{"compound": "Rb4HgP2", "space_group": "R-3m", "method": "PET-OMAD-S (machine-learned potential)", "remark": "without LO-TO splitting", "highest zone-center phonon [cm-1]": 326}
{"compound": "Ba2MgUO6", "space_group": "Fm-3m", "system": "+3% biaxial strain in the (111) plane, other dimensions held", "method": "DFT (PBEsol)", "remark": "without LO-TO splitting", "highest zone-center phonon [cm-1]": 705, "experiment": "unstrained Ba2MgUO6 (Fm-3m): highest zone-centre phonon = 753 cm⁻¹ (powder, Raman)"}
{"compound": "NaLi3Nb4O12", "space_group": "Im-3m", "method": "DFT (PBEsol)", "remark": "without LO-TO splitting", "highest zone-center phonon [cm-1]": 919}
{"compound": "Ca2NbO4", "space_group": "I4/mmm", "method": "DFT (PBEsol)", "remark": "without LO-TO splitting", "highest zone-center phonon [cm-1]": 684}
{"compound": "HfFeAl5", "space_group": "P4/mmm", "method": "MACE-MPA-0 (machine-learned potential)", "remark": "without LO-TO splitting", "highest zone-center phonon [cm-1]": 398}
{"compound": "PbSiP2", "space_group": "I-42d", "method": "PET-MAD-S 1.6 (machine-learned potential)", "remark": "without LO-TO splitting", "highest zone-center phonon [cm-1]": 490}
{"compound": "FeCoPt5", "space_group": "R3m", "method": "PET-OMat-S (machine-learned potential)", "remark": "without LO-TO splitting", "highest zone-center phonon [cm-1]": 266}
{"compound": "IrCu6", "space_group": "Fmmm", "method": "MACE-MPA-0 (machine-learned potential)", "remark": "without LO-TO splitting", "highest zone-center phonon [cm-1]": 239}